Calculated properties

[r2SCAN] monoclinic BaCu5S4 [No. 8]: V/N = 18.0 Å^3/atom
[r2SCAN] rhombohedral sodium tantalate [No. 148]: V/N = 12.8 Å^3/atom; vs experiment: NaTaO3 (Pnma): volume = 12.54 Å³/atom (diffraction)
[r²SCAN+rVV10] trigonal BaGaPbH [No. 156]: V/N = 24.6 Å^3/atom
[r²SCAN+rVV10] MgSnI4 [P-3m1]: V/N = 37.3 Å^3/atom
[r²SCAN+rVV10] monoclinic Y2CuO2I3 [No. 6]: V/N = 25.0 Å^3/atom
[r2SCAN] tetragonal TiSiS [No. 129]: V/N = 14.9 Å^3/atom
[r2SCAN] Pd6InPo [P4/mmm]: V/N = 16.8 Å^3/atom
[r²SCAN+rVV10] Heusler MgNi2Sb: V/N = 14.1 Å^3/atom; vs experiment: volume = 13.84 Å³/atom (diffraction)